Task: estimate the AM05 result for Pb$_{2}$STe$_{2}$Zn in P3m1.
Answer: calculated band-gap energy 0.94 eV

Q: What does rev-vdW-DF2 give for CsKSnCl6 in F-43m (-1.6% uniaxial strain along [001])?
A: The E$_{strained}$ − E$_{unstrained}$ is 0.354 meV atom⁻¹ and the axial stress under uniaxial loading (tensile positive) is -0.238 GPa.

Q: What does DFT-PBE give for a sheet of MoReS4?
A: The WF is 4.34 eV.

Task: estimate the DFT-PBE result for CdGe$_{2}$O$_{6}$Zn in R3.
Answer: ΔE$_{f}$ -1.48 eV/atom

Q: What does DFT-PBEsol give for Al$_{5}$GaP$_{6}$ in P3m1?
A: The calculated band-gap energy is 1.39 eV.

Task: estimate the DFT-PBEsol result for Ga$_{8}$GdRu$_{4}$ in I4/mmm (biaxial ε$_{∥}$ = +3%, (001) plane).
Answer: DOS within ~0.4 eV of E$_{F}$ 0.765 states/eV per atom, spin polarization near E$_{F}$ 0.25 %, max. atomic spin moment m$_{s}$ 6.791 μB, E$_{strained}$ − E$_{unstrained}$ 15.57 meV atom⁻¹ and mean biaxial stress (tension positive) 4.575 GPa

Task: estimate the DFT-PBE result for P$_{4}$TlY$_{3}$Zn in P$\bar{4}$3m (uniaxially strained by +1.6% along [111]).
Answer: lattice constant a 6.485 Å, crystallographic density D$_{x}$ 4.022 g/cc, ⟨d$_{NN}$⟩ 2.637 Å, smallest first-neighbour distance of zinc 2.494 Å, maximum first-shell bond length around zinc 2.497 Å and average lateral strain -0.670 %

Experimentally, SeSiZr (P4/nmm) has a volume of 18.30 Å³/atom (diffraction).
Task: estimate the MACE-MPA-0 (machine-learned potential) result for SeSiZr in P4/nmm.
Answer: mean atomic volume 18.6 Å³ per atom